DFT results

trigonal Cu2 Ir1 (P-3m1, #164) was studied in HSE, where its density of states within about 0.2 eV of the Fermi level equals 0.513 states/eV per atom, its mean Fermi velocity equals 5.442 10⁵ m/s, its shear modulus (Hill average) equals 89.82 GPa, its Young's modulus (Hill average) equals 235.2 GPa, its elastic constant C11 equals 402.7 GPa and its elastic constant C12 equals 151.6 GPa.

tetragonal Pd1 Rh2 Zn3 (P4/mmm, #123) (+1% (100) biaxial strain) was studied in LDA, where its density of states within about 0.2 eV of the Fermi level equals 0.441 states/eV per atom.

tetragonal Mn2 Nb1 Ta1 (P4/mmm, #123) was studied in r²SCAN+SOC, where its density of states within about 0.2 eV of the Fermi level equals 0.275 states/eV per atom.

In experiments on unstrained Au (Fm-3m), the plasma energy is 9.1 eV (Drude plasma energy), the plasma energy is 9.03 eV (Drude fit by eye to infrared optical constants) and the plasma energy is 8.7 eV. Au (uniaxially strained by -1.5% along [001]) was studied in WC, where its density of states within about 0.2 eV of the Fermi level equals 0.287 states/eV per atom, its mean Fermi velocity equals 13.27 10⁵ m/s, its Drude plasma energy (mean over directions) equals 8.872 eV, its Drude plasma energy (in the basal plane) equals 8.885 eV, its Drude plasma energy (along c) equals 8.845 eV and its resistivity times mean free path, ρλ (mean over directions) equals 8.392 10⁻¹⁶ Ω m².

Measurements on Fe1 Pt1 (P4/mmm) find an ordered moment of 2.8 μB (for Fe). tetragonal Fe1 Pt1 (P4/nmm, #129) was studied in r²SCAN (remark: doubtful: it relaxed to a cell whose proportions differ from the given one's by over 8%), where its density of states within about 0.2 eV of the Fermi level equals 0.624 states/eV per atom, its mean Fermi velocity equals 4.079 10⁵ m/s, its spin polarisation near the Fermi level equals -62.73 % and its largest spin moment on one atom equals 3.128 μB.

Within HSE, orthorhombic Ta5 Zr1 (Cmmm, #65) is found to have a density of states within about 0.2 eV of the Fermi level of 1.083 states/eV per atom, a shear modulus (Hill average) of 57.19 GPa, a Young's modulus (Hill average) of 154.7 GPa, a Poisson's ratio (Hill average) of 0.353, a longitudinal speed of sound in a polycrystal of 4.145 km/s and a transverse speed of sound in a polycrystal of 1.977 km/s.

Pd5Ag2Cu (I4/mmm) was studied in r²SCAN (remark: doubtful), where its density of states within about 0.2 eV of the Fermi level equals 0.655 states/eV per atom.

Within mBEEF, orthorhombic C1 W1 (Cmcm, #63) (in the unit cell of WB) is found to have a density of states within about 0.2 eV of the Fermi level of 0.413 states/eV per atom and a mean Fermi velocity of 6.486 10⁵ m/s.